DFT results

## ordered Ba0.5Sr0.5GeSe2 [P2/m]
optB88-vdW results
formation energy: -1.3 eV per atom

## Li2MnSiSe4 [I-42m], (001)-plane biaxial strain: +1.5%
HSE06 results
calculated band gap: 3.1 eV

## güggenite (MgCu2O3)
r²SCAN results
lattice constant a: 4.025 Å
lattice constant b: 9.337 Å
lattice constant c: 3.166 Å
density: 5.567 g/cm³
mean distance to the nearest neighbour: 1.935 Å
observed: a = 4, b = 9.35, c = 3.19 Å (diffraction, on the paper's own axes)

## BiNi2GaO6 [R3]
r2SCAN+rVV10 results
net magnetic moment: 0.2 μB per atom

## MnAlSbS [R3m]
GGA-PBEsol results
remark: not the ground state
volume: 25 Å³ per atom

## AlPSe [P21/m]
r2SCAN+D3(BJ) results
bulk modulus: 23 GPa

## CrRu3 [Pmmn]
HSE06 results
elastic Debye temperature: 574.0 K

## PdPt2NiGe2 [P3m1], +1.5% [1-100] uniaxial strain
MACE-MPA-0 (machine-learned potential) results
energy relative to the unstrained cell: 1.018 meV/atom
uniaxial stress, positive in tension: 1.404 GPa

## InScSe2 [C2/m]
HSE06 results
calculated band gap: 0.0 eV

## ordered PbMg0.5Zn0.5S2 [Pm]
GGA-PBEsol results
mean electron effective mass: 0.56 electron masses

## Au6InGe [Cmmm]
MGGAC results
calculated band gap: 0.0 eV

## PbTi2SnO6 [Amm2], -1.5% [100] uniaxial strain, lateral dimensions fixed
mBJ results
calculated smallest direct gap: 1.870 eV

## 1T-TiS2, +1% [0001] uniaxial strain
rev-vdW-DF2 results
density of states within about 0.2 eV of the Fermi level: 0.176 states/eV per atom
mean Fermi velocity: 2.929 10⁵ m/s
energy relative to the unstrained cell: 0.048 meV/atom
uniaxial stress, positive in tension: 0.353 GPa

## NaLaZr2O6 [P4/mmm], keeping the NaLaTi2O6 lattice
r²SCAN results
calculated smallest direct gap: 3.930 eV

## LiHTe [Pmc2_1], (100)-plane biaxial strain: +1.5%
LAK results
hole mass (harmonic mean over directions): 0.625 m_e

## CrNiF6 [R-3]
LDA results
remark: doubtful: the run may have ended in a false, metastable or unconverged electronic or spin state
largest spin moment on one atom: 0.000 μB